Computed values

r2SCAN run on Cu3VSe4 in P-43m, (100) surface finished: E_vac − E_VBM = 4.50 eV
r²SCAN+rVV10 run on Na2SnS2 in Pbcn, (100) surface finished: E_vac − E_VBM = 4.40 eV
r2SCAN run on pyrite-type MgSe2, (100) surface finished: E_vac − E_VBM = 5.67 eV
r2SCAN run on Sr3As4 in Fdd2, (010) surface finished: E_vac − E_VBM = 3.50 eV
r²SCAN+rVV10 run on Tl3AlCl6 in Cmc21, (110) surface finished: E_vac − E_VBM = 6.23 eV
r2SCAN run on Al8SiO14 in Pmc21, (110) surface finished: E_vac − E_VBM = 6.05 eV
r²SCAN+rVV10 run on MgCdSe2 in Pmn21, (010) surface finished: E_vac − E_VBM = 6.34 eV
r2SCAN run on MgHgS2 in P-4m2, (001) surface finished: E_vac − E_VBM = 6.31 eV
r²SCAN+rVV10 run on Rb2Te3 in Pnma, (011) surface finished: E_vac − E_VBM = 3.73 eV
r²SCAN+rVV10 run on RbTbCdTe3 in Cmcm, (010) surface (remark: 4f levels left out) finished: E_vac − E_VBM = 3.37 eV
r2SCAN run on La5Si3O13 in P63/m, (10-10) surface finished: E_vac − E_VBM = 4.09 eV
r2SCAN run on MgMn2Sb2 in P-3m1, (20-21) surface finished: E_vac − E_VBM = 4.49 eV
r²SCAN+rVV10 run on ZnTeO4 in P21/c, (011) surface finished: E_vac − E_VBM = 7.68 eV
r²SCAN+rVV10 run on Y4Zr3O12 in P-1, (111) surface finished: E_vac − E_VBM = 6.38 eV
r²SCAN+rVV10 run on Pb5Sb8S17 in C2/c, (112) surface finished: E_vac − E_VBM = 5.08 eV
r²SCAN+rVV10 run on InSiTe3 in P-31m, (0001) surface finished: E_vac − E_VBM = 5.43 eV
r2SCAN run on SrZrTeO6 in P312, (0001) surface finished: E_vac − E_VBM = 5.23 eV
r2SCAN run on Y2O2(O2) in P-3m1, (10-11) surface finished: E_vac − E_VBM = 5.36 eV
r²SCAN+rVV10 run on KNaSO4 in P3m1, (11-20) surface finished: E_vac − E_VBM = 6.42 eV
r2SCAN run on Sr2SiS4 in P21/m, (10-1) surface finished: E_vac − E_VBM = 4.74 eV
r²SCAN+D4 run on As2Te2Se in R-3m, (0001) surface finished: E_vac − E_VBM = 4.95 eV
r²SCAN+rVV10 run on bcc sulphur hexafluoride, (211) surface finished: E_vac − E_VBM = 10.59 eV
r²SCAN+rVV10 run on CuInSnS4 in Imma, (110) surface finished: E_vac − E_VBM = 5.70 eV
r²SCAN+rVV10 run on orthorhombic Sb2Se3 in Pnma, (100) surface finished: E_vac − E_VBM = 5.32 eV [lab value: ionisation energy 5.13 eV (orthorhombic, Pbnm setting, (100) face, XPS valence band edge and secondary electron cut-off)]